First-principles data

PdNi7Ge4Si4 [Pm], biaxially strained by +2.25% in the (001) plane, cell otherwise fixed / DFT (PBEsol) / density of states N(E) averaged over approximately E_F ± 0.4 eV: 0.347 states/eV per atom
NbRuIrCo [Pmmm] / DFT (PBEsol) / cell parameter a: 3.757 Å / unit-cell edge length b: 3.767 Å / c-axis lattice parameter: 3.827 Å / density ρ: 13.65 g cm⁻³ / ⟨d_NN⟩: 2.660 Å
CuO [P42/mmc], +4.5% shear strain between [110] and [001] / MACE-MPA-0 (machine-learned potential) / minimum optical phonon frequency ω_min at the Γ point (imaginary modes negative): 141.3 1/cm
GaAl3Sb4 [P-4m2], pressurized to 8 GPa / DFT-LDA / electron effective mass m*: 0.29 m_e
YScTa2O8 [P2], under uniaxial strain of +1.5% in the [100] direction / DFT-LDA / cell parameter a: 5.038 Å / unit-cell edge length b: 5.391 Å / c-axis lattice parameter: 5.109 Å / density ρ: 7.495 g cm⁻³ / ⟨d_NN⟩: 1.956 Å / distance from yttrium to the closest atom in its first coordination shell: 2.204 Å
ZrTi3Si4 [Pm] / r2SCAN+rVV10 / density of states N(E) averaged over approximately E_F ± 0.2 eV: 0.277 states/eV per atom
HfVO4 [I-4m2], same cell size and shape as TiVO4 / DFT (PBEsol) / ⟨d_NN⟩: 1.886 Å / mean distance d_avg of the 6 nearest atoms from the Hf site: 1.996 Å
Al2AsSb [P3m1] / PET-OMat-S (machine-learned potential) / bulk modulus B_0: 57 GPa
cubic sodium selenoantimonate [I-43m], biaxially strained by +2.4% in the (001) plane / DFT (PBE) / calculated E_g^dir: 0.995 eV
Cd2SSe [I212121] / r2SCAN meta-GGA / V/N: 27 Å3/atom
BaSrHf2O6 [Amm2] / SevenNet-0 (machine-learned potential) / V/N: 15 Å3/atom
MgCdTe2 [P-4m2] / DFT (PBEsol) (remark: doubtful: the differences between the cells may be largely numerical noise or rounding) / minimum optical phonon frequency ω_min at the Γ point (imaginary modes negative): 39.28 1/cm
2H delafossite copper aluminum oxide, biaxially strained by -3.6% in the (0001) plane / rigid-ion Morse (force field) (remark: without LO-TO splitting) / ω_max(Γ): 1015 1/cm [observed: unstrained CuAlO2 (delafossite, R-3m): highest zone-centre phonon 767 cm⁻¹ (powder, Raman spectroscopy)]
In3PAs2 [Pmm2], -2% biaxial strain in the (001) plane / r2SCAN meta-GGA / calculated E_g^dir: 0.369 eV [observed: unstrained In3PAs2 (alloy, F-43m): band gap 0.7 eV (0 K, transmission edge and photoluminescence)]
LiBiSe2 [R-3m] / vdW-DF-cx / heat of formation: -0.8 eV per atom
PbSnGeTe4, sheet, -0.8% biaxial strain in its plane / DFT (PBEsol) (remark: doubtful) / work function: 5.1 eV
MgZn2SeTe2 [P3m1] / revPBE+D3 / electron effective mass m*: 0.12 m_e
AuCu3Sn4 [Pmma] / PET-MAD-S 1.6 (machine-learned potential) / V/N: 20 Å3/atom
SiMoN2F4 [Amm2] / AM05 (remark: doubtful) / electron effective mass m*: 2.20 m_e
ZrW2TiSi4 [Pmm2] / DFT-LDA / heat of formation: -0.3 eV per atom
Be3Zn3SSe5 [P3m1] / PET-OMAD-S (machine-learned potential) (remark: without LO-TO splitting) / ω_max(Γ): 541 1/cm
alpha-PbO2-type SnO2 [Pbcn] / GLLB-SC (remark: doubtful) / orientationally averaged effective hole mass (harmonic average): 1.739 m_e
Zr2S3Se [P3m1] / MACE-MPA-0+D3(BJ) (machine-learned potential) (remark: without LO-TO splitting) / ω_max(Γ): 320 1/cm
Mo4S6SeTe [Pm] / GW (G0W0@PBE) / calculated E_g^dir: 1.557 eV